DFT results

formula	symmetry	case	method	remark	volume [Å³/atom]	measured
ZrTa2C3	P-3m1	-	DFT-r2SCAN	-	11.7	-
B2 MgAg	Pm-3m	+1.6% biaxial strain parallel to (110)	optB88-vdW	-	18.7	unstrained MgAg (Pm-3m): volume = 16.85 Å³/atom (diffraction)
ordered Sn0.25Si0.75	P3m1	-2% biaxial strain parallel to (0001)	PET-MAD-S 1.6 (machine-learned potential)	-	22.8	-
hcp Mg	P6_3/mmc	0.5 GPa	DFT (LDA)	-	21.3	Mg (P63/mmc) at ambient pressure: volume = 23.24 Å³/atom (diffraction)
B11 ZrAg	P4/nmm	-	EAM (force field)	doubtful: it relaxed to a cell whose proportions differ from the given one's by over 8%	20.4	volume = 19.85 Å³/atom (diffraction)
TaW2N3	P-62m	-	MACE-MPA-0 (machine-learned potential)	-	10.1	-
Mg2La	Fd-3m	-	DFT-PBEsol	-	27.2	volume = 28.14 Å³/atom (diffraction)
AuCu3-type ScGa3	-	-	DFT (LDA)	-	16.0	volume = 17.17 Å³/atom (diffraction)
C15 ZrZn2	Fd-3m	-	DFT-r2SCAN	-	16.5	volume = 16.86 Å³/atom (diffraction)
B3PN2	Imm2	-	PBE+D3(BJ)	-	7.7	-
rock salt KF	-	-	r²SCAN+rVV10	-	18.4	volume = 19.11 Å³/atom (diffraction)
low quartz (SiO2)	-	uniaxial [0001] strain of +1.2%	PET-MAD-S 1.6 (machine-learned potential)	-	12.8	unstrained SiO2 (P3221): volume = 12.57 Å³/atom (diffraction)
TaNbC	P3m1	-	rVV10	-	14.4	-
graphite (C)	P6_3/mmc	-0.5% biaxial strain parallel to (0001)	r²SCAN+rVV10	-	8.6	unstrained C (P63/mmc): volume = 8.82 Å³/atom (diffraction)
hexagonal diamond Si	-	8 GPa	DFT-PBEsol	-	18.6	Si (Fd-3m) at ambient pressure: volume = 20.02 Å³/atom (298 K, diffraction)
CrB-type NiB	-	-	DFT-PBE	-	8.1	volume = 8.02 Å³/atom (diffraction)
infinite-layer CaCuO2	-	+2% biaxial strain parallel to (100)	PET-OMat-S (machine-learned potential)	-	12.3	-
rock salt MgSe	-	4.5 GPa	DFT-PBEsol	-	19.0	-
δ-TiN	-	-	DFT-r2SCAN	-	9.5	volume = 9.51 Å³/atom (diffraction)
purple plague (AuAl2)	Fm-3m	+2% biaxial strain in the (001) plane	AM05	-	18.4	unstrained AuAl2 (Fm-3m): volume = 18.00 Å³/atom (diffraction)
hexagonal LiI	-	-	DFT (LDA)	-	29.9	LiI (Fm-3m): volume = 27.00 Å³/atom (diffraction)
ordered Ga0.5Al0.5Sb	P-4m2	4 GPa	PBEsol+D3(BJ)	-	26.3	-
KO3Br	R3m	3 GPa	DFT (LDA)	-	14.1	KO3Br (R3m) at ambient pressure: volume = 16.95 Å³/atom (diffraction)
wurtzite SiC	-	uniaxial [0001] strain of -1.2%	Vashishta (force field)	-	10.1	unstrained SiC (P63mc): volume = 10.34 Å³/atom (diffraction)